## Pt [Fm-3m]
PW91 results
cell volume per atom: 15.7 Å3/atom
lab value: volume 15.09 Å³/atom (diffraction)

## Ta2Mg4S9 [P-3c1, No. 165]
MACE-MPA-0 (machine-learned potential) results
cell volume per atom: 20.4 Å3/atom

## ZrNb3CN3 [Pm, No. 6]
DFT (PBEsol) results
cell volume per atom: 10.9 Å3/atom

## NbTaSe3Te [P3m1, No. 156]
r2SCAN+rVV10 results
cell volume per atom: 23.7 Å3/atom

## Cu4Zr3Ge2 [P-62m, No. 189], +1% uniaxial strain along [1-100]
DFT (PBEsol) results
cell volume per atom: 15.6 Å3/atom

## SnAgAu2 [Amm2, No. 38], +1.5% uniaxial strain along [001]
DFT (PBEsol) results
cell volume per atom: 18.4 Å3/atom

## Au3KS2 [C2/m, No. 12]
DFT (PBE) results
cell volume per atom: 28.3 Å3/atom

## Al2SeS [P-6m2, No. 187]
PBE+D3(BJ) results
cell volume per atom: 23.0 Å3/atom

## ilmenite-type zinc tin trioxide [R-3, No. 148], +2% biaxial strain in the (0001) plane
DFT (PBEsol) results
cell volume per atom: 11.7 Å3/atom

## SnPbAg2S4 [C2/m, No. 12]
PET-OMat-S (machine-learned potential) results
cell volume per atom: 21.5 Å3/atom

## LiInH2F2 [R3m, No. 160]
PBE+D3(BJ) results
cell volume per atom: 11.1 Å3/atom

## TiCrCN [R3m]
SevenNet-l3i5 (machine-learned potential) results
remark: not the ground state
cell volume per atom: 9.4 Å3/atom

## FeMgO3 [R-3, No. 148], -2% biaxial strain in the (0001) plane
SevenNet-l3i5 (machine-learned potential) results
cell volume per atom: 10.0 Å3/atom

## Cd5HgS2Se4 [P3m1]
PET-OMAD-S (machine-learned potential) results
cell volume per atom: 27.1 Å3/atom

## Pb8S3Se5 [Pm, No. 6]
DFT (PBEsol) results
cell volume per atom: 27.4 Å3/atom

## PdCo2Ni [P21/m]
PET-OMat-S (machine-learned potential) results
cell volume per atom: 12.1 Å3/atom